DFT results

When Cu8Ni4InSn3 [I4mm] is calculated with r2SCAN, the calculated density is 9.365 g cm⁻³, the average nearest-neighbor distance is 2.606 Å, the lattice constant a is 5.460 Å, the c lattice constant is 14.44 Å, the average distance from Sn to its 12 nearest neighbors is 2.670 Å and the average distance from In to its 12 nearest neighbors is 2.680 Å.

When Si on the P site (Si_P) in B8 AlP (4.17% Si substitution) is calculated with HISS, the DOS within ~0.4 eV of EF is 0.082 states/eV per atom.

We ran HSE06 on a neutral Ga-on-Br antisite (Ga_Br) (site 1 of 2) in AgBr2GaI2 [P1, No. 1] (relative to the pure elements, supercell of 30 atoms) and found that its formation energy is 2.54 eV.

We ran HSE06 on zinc-blende InAs [F-43m] and found that its calculated largest spacing between adjacent energy levels near the Fermi level is 0.378 eV and its calculated HOMO-LUMO gap is 0.378 eV. As measured, it has a band gap of 0.36 eV.

We ran BLYP on the (11-20) surface of PdS [P63/mmc] (10.8 Å film) and found that its work function Φ is 4.90 eV.

We ran BEEF-vdW on CSb2Ti6(101) surface [Fm-3m, No. 225] (t_film = 14.3 Å) and found that its DOS within ~0.2 eV of EF is 1.090 states/eV per atom.

We ran PET-OMat-S (machine-learned potential) on ordered PbS0.6Se0.4 [C2/m, No. 12] and found that its GH is 24.68 GPa, its Hill-averaged Young's modulus is 63.37 GPa, its VRH Poisson's ratio is 0.284, its vL (polycrystal) is 3.282 km s⁻¹, its aggregate shear-wave velocity VS is 1.804 km s⁻¹ and its θD from the mean sound velocity is 196.6 K.

When a (110) slab of InMg3Zn2 (about 9 Å thick, orientation given in the ordered crystal's axes, with calcium in place of the outermost magnesium) is calculated with SG4, the work function Φ is 3.03 eV.

When a sheet of TaW2S4Se2 [Cm] (1 layer) is calculated with rVV10, the cleavage energy is 0.48 J m-2.

When Fe3Ge [Pm-3m] is calculated with PBEsol+DMFT, the largest lasting magnetic moment of any d shell in the paramagnetic regime is 1.504 Bohr magnetons and the largest instantaneous d-electron local moment is 2.177 Bohr magnetons.

When La6O2Sn3(101) surface [I4/mmm, No. 139] (t_film = 14.3 Å) is calculated with r2SCAN+D3(BJ), the DOS within ~0.2 eV of EF is 0.693 states/eV per atom.

When CuO6Ta2 [P-1, No. 2] is calculated with HISS (remark: not the ground state; doubtful), the calculated largest spacing between adjacent energy levels near the Fermi level is 4.512 eV. In the lab, CuO6Ta2 (phase not stated) shows a band gap of 2.4 eV.

We ran PBEsol on C on the N site (C_N) (site 2 of 6) in Ga5N6Sc [P3m1, No. 156] (1 of 18 replaced) and found that its calculated HOMO-LUMO gap is 0.100 eV.

We ran HSE06 on Ag on the Cu site (Ag_Cu) in CuO3Y [Pbcm, No. 57] (1 of 8 replaced) and found that its calculated largest spacing between adjacent energy levels near the Fermi level is 2.612 eV and its calculated HOMO-LUMO gap is 2.612 eV.

We ran r2SCAN on Ir15SbSi20 [Cm, No. 8] and found that its lattice constant a is 11.76 Å, its b-axis lattice constant is 7.451 Å and its c lattice constant is 12.74 Å.

When Au on the Ru site (Au_Ru) (8-fold site) in Al2NbRhRu2 [P4mm, No. 99] (1 of 8 replaced) is calculated with r2SCAN, the lattice constant a is 3.016 Å, the c lattice constant is 9.413 Å, the average distance from the dopant site to its 8 nearest neighbors is 2.671 Å and the relative change in volume per atom is 0.494 %.